Computed values

MgNiF4 [Cmmm]
functional: DFT (PBEsol)
unit-cell parameter a: 6.517 angstrom
cell length b: 6.567 angstrom
c-axis lattice parameter: 3.065 angstrom
ρ: 4.026 g/cc
mean distance to the closest neighbouring atom: 1.989 angstrom
average distance d_avg from Ni to the 6 nearest atoms: 1.999 angstrom

hexagonal Pt2Si3 [P63/mmc]
functional: DFT (PBEsol)
unit-cell parameter a: 3.904 angstrom
c-axis lattice parameter: 11.97 angstrom
expt.: Pt2Si3 (P63/mmc): a = 3.841, c = 11.924 Å (film, X-ray diffraction)

K6Si2O7 [P21/c]
functional: DFT (PBE)
unit-cell parameter a: 6.532 angstrom
cell length b: 8.980 angstrom
c-axis lattice parameter: 11.05 angstrom

InGa2AlP4 [Cm]
functional: DFT (r2SCAN)
unit-cell parameter a: 14.62 angstrom
cell length b: 3.925 angstrom
c-axis lattice parameter: 6.797 angstrom
lattice angle β of the conventional cell: 117.6 degrees

rhombohedral SnSb2Te4 [R-3m]
functional: r²SCAN+rVV10
unit-cell parameter a: 4.337 angstrom
c-axis lattice parameter: 42.20 angstrom
ρ: 6.324 g/cc
mean distance to the closest neighbouring atom: 3.059 angstrom
mean interlayer spacing ⟨d⟩: 14.07 angstrom
expt.: a = 4.296, c = 41.542 Å (powder X-ray diffraction at room temperature), density = 6.493 g/cm³ (trigonal, calculated from lattice parameters)

rhombohedral MgFe2SnO6 [R3], Au at the Mg position, 1 in 4
functional: DFT (PBEsol)
unit-cell parameter a: 5.175 angstrom
c-axis lattice parameter: 13.88 angstrom
doped-site bond distance d_avg, averaged over the 6 nearest neighbours: 2.228 angstrom
ΔV/V (per-atom volumes): 1.847 %

In5Ga2N7 [R3m], Ge substituting for In (site 5 of 5), 20% Ge
functional: DFT (PBEsol)
unit-cell parameter a: 3.406 angstrom
c-axis lattice parameter: 57.91 angstrom
doped-site bond distance d_avg, averaged over the 4 nearest neighbours: 1.998 angstrom
ΔV/V (per-atom volumes): -2.786 %

orthorhombic SiSn [Imm2], Bi at the Sn position (site 3 of 3), under -1.2% of biaxial strain in the (001) plane, 16.7% Bi
functional: DFT (PBE)
unit-cell parameter a: 4.197 angstrom
cell length b: 4.246 angstrom
c-axis lattice parameter: 18.84 angstrom
doped-site bond distance d_avg, averaged over the 4 nearest neighbours: 2.841 angstrom
ΔV/V (per-atom volumes): 2.110 %